DFT results

compound & space group & system & theory & calculated electronic band gap [eV] & expt. \\
\hline
SrBi$_{2}$SnO$_{6}$ (strontium bismuth tin oxide) & R32 & - & HSE06@PBE & 1.52 & - \\
Pb$_{2}$CdAs$_{2}$ (lead cadmium arsenide) & Cmc2$_{1}$ & +3% shear strain between [100] and [001] & PBE0@PBE & 1.15 & - \\
Ba$_{2}$YNbO$_{6}$ (barium yttrium niobium oxide) & Fm$\bar{3}$m & - & r2SCAN meta-GGA & 3.46 & band gap = 3.8 eV (powder, diffuse reflectance) \\
Ga$_{7}$AlP$_{2}$As$_{6}$ & R3 & +2.4% biaxial strain in the (0001) plane, other dimensions held & DFT (PBEsol) & 0.00 & - \\
β-HGaO$_{2}$ & - & - & LAK & 4.38 & HGaO2 (Pnma): band gap = 4.9 eV (nanostructure, UV-vis absorption) \\
ordered Mg$_{0.5}$Zn$_{0.5}$O & Cm & - & r2SCAN meta-GGA & 2.39 & Mg0.5Zn0.5O (alloy): band gap = 4.5 eV (film, metastable solid solution) \\
CdZnS2 & P3m1 & -1.2% biaxial strain in the (10-10) plane & r2SCAN meta-GGA & 1.71 & - \\
cubic SnHfO$_{3}$ & - & at 6 GPa & DFT (PBE) & 1.78 & - \\
MgCdAl$_{4}$O$_{8}$ (magnesium cadmium aluminum oxide) & F$\bar{4}$3m & - & r2SCAN meta-GGA & 4.12 & - \\
GeSi4C7 & P-6 & - & revPBE+D3(BJ) & 0.30 & - \\
tetragonal ZrOS & P4/nmm & +3% uniaxial strain along [110], other dimensions held & GW (G₀W₀@PBE) & 1.67 & - \\
GaAlN2 & P3m1 & - & GW (G₀W₀@PBE) & 4.11 & - \\